Task: estimate the r2SCAN result for Ti5Sn3O in P63/mcm.
Answer: mean atomic volume 16.6 Å3/atom

Task: estimate the r2SCAN result for the neodymium palladium oxide Nd5Pd2O12 in C2/m.
Answer: mean atomic volume 14.6 Å3/atom

Task: estimate the r2SCAN result for the Ba-Hg-Bi compound BaHg2Bi in Fm-3m.
Answer: mean atomic volume 31.3 Å3/atom

Q: What does r2SCAN+rVV10 give for Ga2Sb2C4N2H16S7 in C2/c?
A: The mean atomic volume is 13.4 Å3/atom.

Q: What does HSE06 give for ordered CdGe0.5Si0.5P2 in I-4?
A: The mean atomic volume is 21.9 Å3/atom.

Q: What does r2SCAN give for the Na-Au-In compound NaAu4In2 in I4/mcm?
A: The mean atomic volume is 21.9 Å3/atom.

Q: What does r2SCAN give for the barium neodymium aluminum oxide BaNdAlO4 in I4mm?
A: The mean atomic volume is 13.3 Å3/atom.

Q: What does r2SCAN give for B2 ScMg?
A: The mean atomic volume is 23.2 Å3/atom.

Q: What does HSE06 give for Sr6ScGa(BO3)6 in R-3?
A: The mean atomic volume is 11.9 Å3/atom.

Q: What does r2SCANh give for CdInAsS in Pca21?
A: The mean atomic volume is 26.8 Å3/atom.

Q: What does r2SCAN+rVV10 give for the cadmium beryllium sulfide CdBeS2 in I-42d?
A: The mean atomic volume is 18.9 Å3/atom.

Task: estimate the r2SCAN result for hexagonal BaAl2O4 in P63.
Answer: mean atomic volume 14.9 Å3/atom
As measured, it has a volume of 14.95 Å³/atom (diffraction).

Task: estimate the r2SCAN result for the osmium telluride OsTe2 in Pnnm.
Answer: mean atomic volume 23.2 Å3/atom
Experimentally, OsTe2 (Pa-3) has a volume of 21.81 Å³/atom (diffraction).

Task: estimate the r2SCAN+U result for cryolite-type Na3TiF6.
Answer: mean atomic volume 12.6 Å3/atom

Task: estimate the HSE06 result for Al2Te4O11 in Pc.
Answer: mean atomic volume 14.4 Å3/atom

Q: What does r2SCAN+rVV10 give for ZnCN2 in I-4m2?
A: The mean atomic volume is 12.8 Å3/atom.
As measured, ZnCN2 (I-42d) has a volume of 13.16 Å³/atom (293 K, diffraction).

Task: estimate the r2SCAN+rVV10 result for Ga2TeS2 in I41md.
Answer: mean atomic volume 25.4 Å3/atom

Q: What does r2SCAN give for the V-Mo compound VMo3 in Fm-3m?
A: The mean atomic volume is 15.0 Å3/atom.

Task: estimate the r2SCAN result for CaBe2N2 in I4/mcm.
Answer: mean atomic volume 10.5 Å3/atom
Experiment gives it a volume of 10.64 Å³/atom (diffraction).

Task: estimate the r2SCAN result for Zn5Se4S in R3m.
Answer: mean atomic volume 22.1 Å3/atom

Q: What does r2SCAN+rVV10 give for the Ag-Au compound Ag2Au3 in P4/m?
A: The mean atomic volume is 17.1 Å3/atom.

Q: What does r2SCAN+rVV10 give for YSc3S6 in P21/m?
A: The mean atomic volume is 20.1 Å3/atom.

Task: estimate the r2SCAN+rVV10 result for SnSiTe3 in C2/m.
Answer: mean atomic volume 32.7 Å3/atom

Q: What does PBEsol give for Ni3Al7 in Im-3m?
A: The mean atomic volume is 14.4 Å3/atom.

Task: estimate the optB86b-vdW result for the lead selenide Pb2Se3 in C2/m.
Answer: mean atomic volume 29.1 Å3/atom

Task: estimate the r2SCAN+rVV10 result for the calcium zirconium nitride Ca4ZrN4 in P-1.
Answer: mean atomic volume 16.8 Å3/atom

Q: What does r2SCAN give for Hf3Fe8Zn in R3m?
A: The mean atomic volume is 14.0 Å3/atom.

Task: estimate the r2SCAN result for the yttrium nickel silicide YNi3Si2 in Imma.
Answer: mean atomic volume 13.8 Å3/atom

Task: estimate the r2SCAN+rVV10 result for orthorhombic MgSiN2 in Pna21.
Answer: mean atomic volume 10.5 Å3/atom

Task: estimate the r2SCAN result for Cu2HgSnSe2S2 in C2.
Answer: mean atomic volume 22.9 Å3/atom

Task: estimate the PBEsol result for Nb4AlC2 in P63/mmc.
Answer: mean atomic volume 14.1 Å3/atom

Q: What does r2SCAN give for the Na-Sr-Au compound NaSr2Au4 in R-3m?
A: The mean atomic volume is 25.2 Å3/atom.